| compound | symmetry | experiment | theory | V/N [Å^3/atom] |
|---|---|---|---|---|
| B2 SrCd | - | volume 32.07 Å³/atom (diffraction) | MACE-MPA-0 (machine-learned potential) | 34 |
| monoclinic ordered NbAs0.5P0.5 | Cm, No. 8 | - | PET-OMat-S (machine-learned potential) | 17 |
| triclinic TaNb5O15 | P1, No. 1 | - | r2SCAN | 13 |
| rock-salt BaTe | Fm-3m | volume 42.62 Å³/atom (diffraction) | PBE | 45 |